As(O) in KZn2BO3Br2 (space group R32, No. 155) (1 in 12) was studied in optB88-vdW, where its calculated widest gap near the Fermi level equals 1.695 eV and its calculated gap between filled and empty levels equals 0.562 eV. In experiments on undoped KZn2BO3Br2 (R32), the optical gap is 6.01 eV (UV absorption edge).
In2GaAl3As6 (space group P3m1, No. 156) was studied in HSE06, where its calculated widest gap near the Fermi level equals 1.244 eV and its calculated gap between filled and empty levels equals 1.244 eV.